DFT results

crystal, symmetry, lab value, method, result
AsGe2Si5, "P-3m1, #164", -, HSE06, theoretical minimum vertical gap between the valence and conduction bands 1.00 eV
As4B2BeSi, "I-4, #82", -, r2SCAN, theoretical minimum vertical gap between the valence and conduction bands 1.22 eV
NaF2, I4/mmm, -, HSE06, theoretical minimum vertical gap between the valence and conduction bands 3.53 eV
KMgP, P4/nmm, -, HSE06, theoretical minimum vertical gap between the valence and conduction bands 2.63 eV
beryllium silicate, "I-4, #82", "Be2SiO4 (R-3): band gap 8.5 eV (single crystal, 300 K, estimate from VUV reflection and luminescence excitation spectra)", HSE06, theoretical minimum vertical gap between the valence and conduction bands 8.30 eV
Ruddlesden-Popper SrLa2Al2O7, I4/mmm, -, HSE06, theoretical minimum vertical gap between the valence and conduction bands 4.73 eV; theoretical SOC-corrected band gap 4.49 eV; ρ 6.14 g/cm3; formation energy ΔEcp relative to the most competing phases 8 meV per atom
Ge2PbTe3, "Cmc2_1, #36", -, r2SCAN+rVV10, theoretical minimum vertical gap between the valence and conduction bands 1.11 eV
O11Sc2Si4, "C2/c, #15", -, HSE06, theoretical minimum vertical gap between the valence and conduction bands 6.94 eV
Sn3Te2Se, Pnma, -, HSE06, theoretical minimum vertical gap between the valence and conduction bands 0.55 eV
Cu2MgTiO4, C2/m, -, r2SCAN+U, theoretical minimum vertical gap between the valence and conduction bands 1.66 eV
As4Ga2MgSi, "I-42m, #121", -, HSE06, theoretical minimum vertical gap between the valence and conduction bands 1.53 eV; ρ 4.40 g/cm3; formation energy ΔEcp relative to the most competing phases 14 meV per atom
Mn2O6Pd, "Pnnm, #58", -, r2SCAN+U, theoretical minimum vertical gap between the valence and conduction bands 0.71 eV
Sr2AgInAsPH2, Pmna, -, HSE06, theoretical minimum vertical gap between the valence and conduction bands 1.75 eV
CSeY2, "R-3m, #166", -, HSE06, theoretical minimum vertical gap between the valence and conduction bands 0.84 eV; ρ 5.57 g/cm3; formation energy ΔEcp relative to the most competing phases -49 meV per atom
germanium monosulfide, "R-3m, #166", "GeS (Pnma): smallest direct gap 1.7 eV (single crystal, 20 K, photoreflectance)", HSE06, theoretical minimum vertical gap between the valence and conduction bands 0.82 eV
Li2Mg2S3, Imm2, -, HSE06+D3, theoretical minimum vertical gap between the valence and conduction bands 4.69 eV; ρ 2.00 g/cm3; formation energy ΔEcp relative to the most competing phases 112 meV per atom
Ge4K10S14Se3Zn4, "Imm2, #44", -, HSE06, theoretical minimum vertical gap between the valence and conduction bands 2.96 eV; ρ 2.76 g/cm3; formation energy ΔEcp relative to the most competing phases 0 meV per atom
ScAsO4, Cmmm, -, HSE06, theoretical minimum vertical gap between the valence and conduction bands 2.71 eV
GePb3S4, "Pm, #6", -, r2SCAN, theoretical minimum vertical gap between the valence and conduction bands 1.49 eV
Mg2Ge3O8, P63mc, -, HSE06, theoretical minimum vertical gap between the valence and conduction bands 4.83 eV; theoretical SOC-corrected band gap 4.79 eV
Bi2O7TiZr, "P1, #1", -, r2SCANh, theoretical minimum vertical gap between the valence and conduction bands 4.02 eV; ρ 7.25 g/cm3
Be2O8Ti3, "C2/m, #12", -, r2SCANh, theoretical minimum vertical gap between the valence and conduction bands 2.89 eV; ρ 3.96 g/cm3; formation energy ΔEcp relative to the most competing phases 184 meV per atom
Cu2MoO4, P2/c, -, r2SCAN+U, theoretical minimum vertical gap between the valence and conduction bands 1.34 eV
Zn2PdO3, P42/mmc, -, HSE06, theoretical minimum vertical gap between the valence and conduction bands 1.45 eV
BaSrPbSi3O9, P-1, -, HSE06, theoretical minimum vertical gap between the valence and conduction bands 5.63 eV; theoretical SOC-corrected band gap 5.27 eV
KGa3Al2SnP6, P63mc, -, HSE06, theoretical minimum vertical gap between the valence and conduction bands 1.30 eV; ρ 3.47 g/cm3; formation energy ΔEcp relative to the most competing phases 24 meV per atom
Al3Cs3OSSe4, "P-1, #2", -, r2SCAN, theoretical minimum vertical gap between the valence and conduction bands 3.45 eV
CaAlGeCl7, P3, -, HSE06, theoretical minimum vertical gap between the valence and conduction bands 5.73 eV
Co2SnTeZr2, "R3m, #160", -, HSE06, theoretical minimum vertical gap between the valence and conduction bands 1.40 eV
CdAl3SiN5, P21, -, HSE06, theoretical minimum vertical gap between the valence and conduction bands 4.16 eV; theoretical SOC-corrected band gap 3.99 eV
thallium indium disulfide-III, -, "TlInS2 (monoclinic layered, C2/c): smallest direct gap 2.28 eV (300 K, optical measurements)", HSE06, theoretical minimum vertical gap between the valence and conduction bands 1.98 eV
InAl3Sb4, I-42m, -, HSE06, theoretical minimum vertical gap between the valence and conduction bands 1.72 eV